Calculated properties

HSE predicts that SnBrI (C2/m) (in the unit cell of PbBrI) has a calculated direct gap E_g,dir of 2.644 eV.

B1WC gives ordered In0.6Al0.4As0.2Sb0.8 (R3m) (-1.5% biaxial strain parallel to (0001), zero out-of-plane strain) a calculated direct gap E_g,dir of 0.452 eV.

TM predicts that BN (F-43m) (+3.6% uniaxial strain along [001], other dimensions held) has a calculated direct gap E_g,dir of 8.750 eV. As measured, BN (hexagonal (layered), P63/mmc) has a smallest direct gap of 6.42 eV (film, 300 K, photocurrent excitation spectroscopy).

v2-sregTM gives LiInO2 (R-3m) a calculated direct gap E_g,dir of 2.785 eV.

HSE predicts that BaAg2TiF8 (P2/m) (at 4 GPa) has a calculated direct gap E_g,dir of 3.615 eV.

evGW0@PBEsol gives K3Ta2BiO9 (P-3m1) a calculated direct gap E_g,dir of 3.677 eV.

GLLB-SC gives InZn2AgSe4 (I-42m) a calculated direct gap E_g,dir of 1.255 eV.

DD-r2SCANH gives rock salt BaO ((110) plane strained biaxially by +1%) a calculated direct gap E_g,dir of 4.182 eV. Experimentally, unstrained BaO (NaCl type, Fm-3m) has a smallest direct gap of 3.98 eV (single crystal, 2 K, direct gap at X point).

r2SCAN+D4 gives MgZnTe2 (P-4m2) (-2.25% biaxial strain in the (001) plane) a calculated direct gap E_g,dir of 2.316 eV.

HSE gives ordered Cd0.5Hg0.5Se0.25S0.5Te0.25 (Pm) (uniaxial [010] strain of -1%) a calculated direct gap E_g,dir of 0.269 eV.

GGA-PBEsol predicts that BiMg2Sr4AsSb2 (Pm) has a calculated direct gap E_g,dir of 0.678 eV.

HSE predicts that CaSrNBr (R3m) has a calculated direct gap E_g,dir of 3.231 eV.

HSE predicts that Bi4Se3O4 (Amm2) ((010) plane strained biaxially by -1.2%) has a calculated direct gap E_g,dir of 1.744 eV, an E_strain of 2.156 meV/atom and a direction-averaged in-plane stress σ_ip (positive for tension) of -1.484 GPa.

GGA-PBEsol gives LaLi2AgP2 (P-3m1) (uniaxial [0001] strain of -1.5%) a calculated direct gap E_g,dir of 0.259 eV.

HSE predicts that Ga4NP2As (P-4m2) has a calculated direct gap E_g,dir of 1.084 eV.

DD-r2SCANH predicts that InS (Pnnm) ((010) plane strained biaxially by -1.5%) (remark: doubtful: the result may owe much to the strain of another method's geometry) has a calculated direct gap E_g,dir of 2.734 eV. Experiment gives unstrained InS (orthorhombic, Pnnm) a smallest direct gap of 2.58 eV (single crystal, 10 K, optical absorption).